VCsBr₃ [P6₃/mmc, #194]; r²SCAN+U+rVV10; V/N: 31 Å³ per atom [lab value: volume = 31.36 Å³/atom (diffraction)]